Simulation summary

Compound; Symmetry; Method; V/N [A^3/atom]; observed
niobium tungsten titanium oxide (NbWTi₂O₈); Immm, orthorhombic; r2SCAN meta-GGA; 11.0; -
Br₃Cl₃Rb₂Sn; Fmm2, orthorhombic; GGA-PBE; 34.5; -
titanium tantalum oxide (TiTaO₄); Pmma, orthorhombic; GGA-PBEsol; 17.6; -
GeHf₂O₈Si; Immm, orthorhombic; GGA-PBEsol; 10.5; -
magnesium zinc sulfide (MgZn₄S₅); R3m, rhombohedral; PET-MAD-S 1.6 (machine-learned potential); 20.2; -
hafnium titanium selenide (HfTiSe₄); I4₁/amd, tetragonal; GGA-PBEsol; 25.1; -
zinc-blende copper monochloride; -; GGA-PBEsol; 18.7; volume 19.90 Å³/atom (diffraction)
TaGe2; P6222; r2SCAN meta-GGA; 16.0; volume 15.79 Å³/atom (diffraction)
Ge₂SiSn; P3m1, trigonal; MACE-MPA-0 (machine-learned potential); 25.5; -
GeNiPdSi; Pmn2₁, orthorhombic; r2SCAN meta-GGA; 14.1; -
barium magnesium lead antimonide (Ba₂Mg₄Pb₃Sb); P4̄m2, tetragonal; PET-OMat-S (machine-learned potential); 31.0; -
LiGaCl₄ (lithium tetrachlorogallate); C2/m, monoclinic; PET-OMAD-S+D3(BJ) (machine-learned potential); 19.8; -